First-principles data

## AcOBr (P4/nmm)
r²SCAN results
high-frequency dielectric constant: 4.06
lowest optical phonon frequency at Γ: 85 cm^-1
frequency of the highest optical mode at the Γ point (LO–TO splitting included): 500 cm^-1
mean infrared-active phonon frequency: 112 cm^-1

## K2Se3 (Cmc21)
r²SCAN results
high-frequency dielectric constant: 5.39
lowest optical phonon frequency at Γ: 50 cm^-1
frequency of the highest optical mode at the Γ point (LO–TO splitting included): 253 cm^-1

## ThNbN3 (R3c)
r²SCAN results
high-frequency dielectric constant: 10.90
lowest optical phonon frequency at Γ: 95 cm^-1
frequency of the highest optical mode at the Γ point (LO–TO splitting included): 866 cm^-1

## KGe2SbTe4 (R-3m)
r²SCAN results
high-frequency dielectric constant: 22.99

## HgCdGeTe4 (I-4)
r²SCAN results
high-frequency dielectric constant: 11.25

## lambda-Ta2O5
r²SCAN results
high-frequency dielectric constant: 5.32
min. optical phonon freq.: 58 cm^-1
frequency of the highest optical mode at the Γ point (LO–TO splitting included): 957 cm^-1
largest principal refractive index: 2.49
largest principal Born effective charge of Ta: 9.11 e
experimental value: Ta2O5 (phase not stated): electronic permittivity = 4.84 (from refractive index squared)

## beta-Li3PO4 (Pmn21)
r²SCAN results
high-frequency dielectric constant: 2.44
lowest optical phonon frequency at Γ: 164 cm^-1
frequency of the highest optical mode at the Γ point (LO–TO splitting included): 1138 cm^-1

## BaB2O2(OH)2 (C2/m)
r²SCAN results
high-frequency dielectric constant: 2.71
lowest optical phonon frequency at Γ: -118 cm^-1
frequency of the highest optical mode at the Γ point (LO–TO splitting included): 2972 cm^-1

## TaNS (Pmmn)
r²SCAN results
high-frequency dielectric constant: 9.48

## K2NiF4-type K2MgF4
r²SCAN results
high-frequency dielectric constant: 1.97

## sulvanite (Cu3VS4)
r²SCAN results
high-frequency dielectric constant: 6.83
min. optical phonon freq.: 93 cm^-1
frequency of the highest optical mode at the Γ point (LO–TO splitting included): 460 cm^-1

## KSr2NF2 (P-3m1)
r²SCAN results
high-frequency dielectric constant: 3.42

## VO2F (P1)
r²SCAN results
high-frequency dielectric constant: 4.58
lowest optical phonon frequency at Γ: 68 cm^-1
frequency of the highest optical mode at the Γ point (LO–TO splitting included): 1056 cm^-1
mean infrared-active phonon frequency: 174 cm^-1

## KMoO3F (P21/m)
HSE06 results
high-frequency dielectric constant: 2.80
lowest optical phonon frequency at Γ: 63 cm^-1
frequency of the highest optical mode at the Γ point (LO–TO splitting included): 1031 cm^-1

## NaAl(SO4)2 (R-3)
r²SCAN results
high-frequency dielectric constant: 2.43
min. optical phonon freq.: -26 cm^-1
frequency of the highest optical mode at the Γ point (LO–TO splitting included): 1309 cm^-1

## K2Th2P3F (P-6m2)
r²SCAN results
high-frequency dielectric constant: 7.40
lowest optical phonon frequency at Γ: 27 cm^-1
frequency of the highest optical mode at the Γ point (LO–TO splitting included): 308 cm^-1
frequency of the softest polar mode: 59 cm^-1
static birefringence Δn(0): 1.99

## Pb2TmSbO6 (R-3)
r²SCAN results
high-frequency dielectric constant: 5.29
lowest optical phonon frequency at Γ: 48 cm^-1
frequency of the highest optical mode at the Γ point (LO–TO splitting included): 751 cm^-1
mean infrared-active phonon frequency: 55 cm^-1

## TiO2(B) (C2/m)
r²SCAN results
high-frequency dielectric constant: 5.53
min. optical phonon freq.: 126 cm^-1
frequency of the highest optical mode at the Γ point (LO–TO splitting included): 1032 cm^-1
largest principal refractive index: 2.38
largest principal Born effective charge of Ti: 6.61 e
experimental value: TiO2 (P42/mnm): electronic permittivity = 6.34 (average over crystal directions)

## TlGeBrCl2 (Cm)
r²SCAN results
high-frequency dielectric constant: 5.12

## Na2TeO3 (Cm)
r²SCAN results
high-frequency dielectric constant: 3.20
lowest optical phonon frequency at Γ: 107 cm^-1
frequency of the highest optical mode at the Γ point (LO–TO splitting included): 728 cm^-1
mean infrared-active phonon frequency: 162 cm^-1

## Ba5Zr5Ge2S19 (P21)
r²SCAN results
high-frequency dielectric constant: 7.81

## La2O2Se (I4/mmm)
r²SCAN results
high-frequency dielectric constant: 5.54
lowest optical phonon frequency at Γ: 72 cm^-1
frequency of the highest optical mode at the Γ point (LO–TO splitting included): 549 cm^-1

## CaZn(SCN)4 (I-4)
r²SCAN results
high-frequency dielectric constant: 3.13
lowest optical phonon frequency at Γ: 64 cm^-1
frequency of the highest optical mode at the Γ point (LO–TO splitting included): 2204 cm^-1

## Tl2AgCuI4 (I-42m)
r²SCAN results
high-frequency dielectric constant: 6.16
lowest optical phonon frequency at Γ: 17 cm^-1
frequency of the highest optical mode at the Γ point (LO–TO splitting included): 141 cm^-1
in-phase vibration frequency of Cu and its periodic replicas: 93 cm^-1